Computed values

formula  space group  method  result  measured
rhombohedral Li2Zr2CN2  R-3m  r2SCAN meta-GGA  atomic volume 11 Å3/atom  -
ferberite (FeWO4)  P2/c  r2SCAN+U  max. atomic moment 3.45 μB; magnetization 0.00 T; energetic preference for ferromagnetism over the lowest-lying alternative ordering -2.7 meV per magnetic atom  ordered moment = 4.75 μB (for Fe, 30 K, neutron powder diffraction)
hexagonal Ba6ZnN3  P63/m  r2SCAN meta-GGA  calculated VBM–CBM gap 0.0 eV  -
cubic CsBiF6  Fm-3m  DFT (PBE)  atomic volume 32 Å3/atom  CsBiF6 (R-3): volume = 18.78 Å³/atom (diffraction)
tetragonal Ba2PbTiO5  P4mm  r2SCANh  atomic volume 16 Å3/atom  -
rhombohedral RbOsCl6  R-3  HSE06 hybrid DFT  heat of formation -1.0 eV per atom  -
trigonal CaBe2As2  P-3m1  r2SCAN+rVV10  net spin moment 0.0 Bohr magnetons per atom  -
orthorhombic SrCuInS3  Cmcm  HSE06 hybrid DFT  calculated smallest direct band-gap energy E_g,dir 1.64 eV  -
Mn2O3(OH)  Pc  r2SCAN+U  max. atomic moment 3.37 μB; magnetization 1.34 T; magnitude of the spin polarisation of the Fermi-level density of states 100 %; energetic preference for ferromagnetism over the lowest-lying alternative ordering 10 meV per magnetic atom  -
orthorhombic CsAu4Sb2  Pbam  r2SCAN+rVV10  net spin moment 0.0 Bohr magnetons per atom  -
rhombohedral Li3MoO3F3  R3  r2SCAN meta-GGA  atomic volume 10 Å3/atom  -
monoclinic LiCr2O4  C2/c  r2SCAN+U  max. atomic moment 2.34 μB; magnetization 0.00 T; energetic preference for ferromagnetism over the lowest-lying alternative ordering -7 meV per magnetic atom  -
monoclinic CsAg3S2  C2/m  HSE06 hybrid DFT  calculated VBM–CBM gap 1.3 eV  -
rhombohedral V2Si2B2O8(BO3)  R32  DFT (PBE)  heat of formation -2.4 eV per atom  -
RbV2S2F  P4/mmm  r2SCAN+rVV10  heat of formation -1.7 eV per atom  -
CuAu-ordered CuAlSe2  -  HSE06 hybrid DFT  calculated VBM–CBM gap 1.9 eV  CuAlSe2 (I-42d): band gap = 2.6 eV
orthorhombic BaCa2F6  Immm  r2SCAN meta-GGA  occupied Ba p-band center -8.02 eV  -
orthorhombic CsCu2VS4  Ama2  r2SCAN+rVV10  atomic volume 23 Å3/atom  -
monoclinic AlBO3  C2/c  DFT (PBE)  crystal density 3.70 g cm⁻³; energy relative to competing phases 78 meV per atom; atomization energy per atom 6.45 eV per atom  -
tetragonal CsLi2Au2  I4/mmm  DFT (PBE)  net spin moment 0.0 Bohr magnetons per atom  -
rhombohedral TlMnRhSe3  R3m  r2SCAN meta-GGA  max. atomic moment 4.13 μB; magnetization 0.00 T; energetic preference for ferromagnetism over the lowest-lying alternative ordering -132 meV per magnetic atom  -
tetragonal Co5Pd13Sn2  P4/mmm  DFT (PBE)  net spin moment 0.6 Bohr magnetons per atom  -
monoclinic IrVO4  P21  HSE06 hybrid DFT  calculated smallest direct band-gap energy E_g,dir 1.34 eV  -
Cs3TiF7  P4/mbm  r2SCAN meta-GGA  atomic volume 20 Å3/atom  volume = 20.60 Å³/atom (diffraction)